Calculated properties

We ran HSE on Li$_{2}$SeI$_{6}$ (No. 148) and found that its computed band gap is 2.3 eV.
When ZnS$_{2}$O$_{6}$F$_{2}$ (No. 147) is calculated with HSE, the computed band gap is 7.4 eV.
We ran HSE on KAg3Mg4F12 (Im-3) and found that its computed band gap is 4.6 eV.
When SnPbSr$_{2}$Li$_{4}$ (No. 25) is calculated with HSE, the computed band gap is 0.0 eV.
We ran HSE on C30H12F6N2O2S4 (P-1) and found that its computed band gap is 1.7 eV.
When Ni$_{5}$YP$_{2}$ (No. 71) is calculated with r²SCAN, the computed band gap is 0.0 eV.
We ran HSE on ScAcO$_{3}$ (No. 74) and found that its computed band gap is 5.7 eV.
When MgMn2S4 (I41/amd) is calculated with HSE, the computed band gap is 0.0 eV.
When zero-dimensional perovskite Cs4PbBr6 (R-3c) is calculated with HSE, the computed band gap is 4.7 eV. In the lab, it shows an optical gap of 3.6 eV (powder, 295 K, diffuse reflectance).
We ran r²SCAN on In$_{2}$YCa (No. 123) and found that its computed band gap is 0.0 eV.
When C$_{5}$H$_{5}$CuIN$_{3}$O$_{2}$ (No. 14) is calculated with HSE, the computed band gap is 1.3 eV.
We ran HSE on SnAg$_{2}$SrSe$_{2}$S$_{2}$ (No. 5) and found that its computed band gap is 0.9 eV.
When Cs2Zn3I8 (Cm) is calculated with r2SCAN+rVV10, the computed band gap is 3.3 eV.
We ran HSE on 9R polytype of barium iridate (No. 166) and found that its computed band gap is 0.0 eV. Experimentally, BaIrO3 (9R, C2/m) has an optical gap of 0.15 eV (single crystal, approximate, gap opening below the 180 K magnetic transition).
We ran r2SCAN+U on InCoAgF$_{6}$ (No. 163) and found that its computed band gap is 2.1 eV.
We ran HSE on NpK$_{2}$Se$_{3}$ (No. 12) and found that its computed band gap is 2.5 eV.